ZnCd2MgTe2S2 (P1) by PET-OMat-S (machine-learned potential) → mean atomic volume 28.5 Å³ per atom
ZnCdHfGeO6 (R3) by MACE-MPA-0+D3(BJ) (machine-learned potential) → single-crystal elastic constant C44 85.01 GPa, highest zone-center phonon frequency of the computed cell 744.2 cm-1, mixing energy relative to Zn2HfGeO6 and Cd2HfGeO6 in the R3 structure 19.17 meV atom⁻¹, ν (Hill average) 0.295, longitudinal sound velocity vl (polycrystalline) 6.265 km/s, polycrystalline transverse sound velocity 3.378 km/s
Si6Ge5Sn (P1), neutral Si vacancy (site 4 of 6), 24-atom cell, from the pure elements by PBE (remark: doubtful) → formation energy E_f 1.75 eV
CdO (F-43m), (110) surface, 10.6 Å film by r2SCAN (remark: doubtful: it includes the strain energy of another functional's geometry) → surface energy γ 0.96 J m⁻² [experimental value: CdO (Fm-3m): mean surface energy 0.5 J/m² (rough surface enthalpy from heat of dissolution of powder, heat of solution calorimetry)]
SrBaPI (R3m), neutral V_Ba, 28-site supercell by PBEsol → avg. 1NN radial relaxation around the defect (+ outward, − inward) 0.133 Å, max. displacement of host atoms 0.143 Å
anatase TiO2 (I41/amd), Ga substituting for Ti, 1 in 10 by revPBE (remark: doubtful: it includes the strain energy of another functional's geometry) → substitutional energy 6.18 eV
Pt3Hg (Pm-3m), (111) surface, 9.3 Å film by PBEsol → density of states N(E) averaged over approximately EF ± 0.2 eV 1.055 states/eV per atom
1T-titanium(IV) selenide, Sc_Ti, 1-in-9 doping, with -3.6% equibiaxial strain parallel to (0001) by r2SCAN (remark: doubtful: it includes the strain energy of another functional's geometry) → substitutional energy -0.12 eV
AlIn2Sb3 (I-4m2), neutral V_Al, 30-atom supercell, referenced to the pure elements by PBE (remark: doubtful: it includes the strain energy of another functional's geometry) → formation energy E_f 1.87 eV
NaCl-type stannous sulfide by PBE → highest zone-center phonon frequency of the computed cell 106.6 cm-1
MoTaS2Se2 (P-6m2), neutral V_S, 24-atom supercell, referenced to the pure elements by PET-OMAD-S (machine-learned potential) (remark: doubtful: it includes the strain energy of another functional's geometry) → formation energy E_f 3.17 eV
rhombohedral C3S by PBEsol → ΔHf -3.10 eV per atom [experimental value: formation enthalpy -700.6 kcal/mol (hatrurite)]
Ga4PtRhLi2 (R-3m), neutral V_Li, 32-atom supercell, referenced to the pure elements by LDA (remark: doubtful: it includes the strain energy of another functional's geometry) → formation energy E_f 0.90 eV
NiZr2(101) slab (I4/mcm), 10.0 Å thin film by r2SCAN → density of states N(E) averaged over approximately EF ± 0.2 eV 1.056 states/eV per atom
orthorhombic germanium(II) sulfide (Pnma), 2D slab, 3 monolayers by rev-vdW-DF2 → mean NN distance 2.443 Å, vertical height h between the lowest and highest atoms 13.19 Å, avg. interlayer spacing 5.285 Å
Bi5SbTe3Se6, 2D slab by r2SCAN → mean NN distance 2.907 Å, vertical height h between the lowest and highest atoms 7.430 Å, lattice parameter along the a axis 4.221 Å, b-axis lattice constant 21.98 Å, avg. distance from Te to its 3 NNs 3.130 Å, avg. distance from Se to its 3 NNs 2.903 Å
L10 NiPd by PBEsol → lattice parameter along the a axis 2.664 Å, cell length c 3.555 Å, crystal density 10.87 g/cm^3, mean NN distance 2.590 Å, smallest interatomic separation 2.590 Å
wurtzite ZnS (P63mc) by Stillinger-Weber (force field) → mean atomic volume 19.7 Å³ per atom [experimental value: volume 19.81 Å³/atom (diffraction)]
3R-MoSSe (R3m), sheet, 4 layers by PBE+D3(BJ) (remark: doubtful) → IP 3.60 eV
BiSb (R3m), (11-20) surface, 11.1 Å film by PBEsol → IP 4.38 eV
CrB-type calcium monosilicide (Cmcm) by PBE+D3(BJ) (remark: doubtful) → average Fermi velocity 3.530 10⁵ m/s
PtSnNbSe5S, 2D slab by PBEsol → ΔHf -0.47 eV per atom
Ca15SrBa2 (C2/m) by r2SCAN → density of states N(E) averaged over approximately EF ± 0.4 eV 1.140 states/eV per atom, mixing energy relative to SrCa5 and BaCa5 in the C2/m structure 0.311 meV atom⁻¹
EuTiO3 (Pm-3m) by PBEsol → net magnetization 1.36 Bohr magnetons per atom [experimental value: EuTiO3 (perovskite, slightly tetragonal at low temperature, I4/mcm): saturation moment per atom 1.346 μB (powder, SQUID magnetometry)]
CdHgS2 (P3m1), (11-20) surface, 8.4 Å film by PBE+D3(BJ) → E_vac − E_CBM 4.42 eV
NiAsSe (P213), (001) surface, 11.8 Å film by PBE → density of states N(E) averaged over approximately EF ± 0.2 eV 0.501 states/eV per atom
Bi3Sr2K5(100) slab (I4/mmm), 11.5 Å thin film by PET-OMat-S (machine-learned potential) → surface energy γ 0.27 J m⁻²
CaSrC2O6 (Pmc21) by HSE03 → calculated Eg 6.48 eV
AgCs5S3 (P-62m) by PBEsol+D3 → electron effective mass 0.35 mₑ
Al2Ga4As5Sb (P3m1) by PBE → lattice parameter along the a axis 4.107 Å, cell length c 20.38 Å
Al3InAs4(010) slab (Cm), 6.1 Å thin film by r2SCAN → E_vac − E_CBM 4.38 eV
AlInSe2, 2D slab by MACE-MPA-0+D3(BJ) (machine-learned potential) → highest zone-center phonon frequency of the computed cell 383.2 cm-1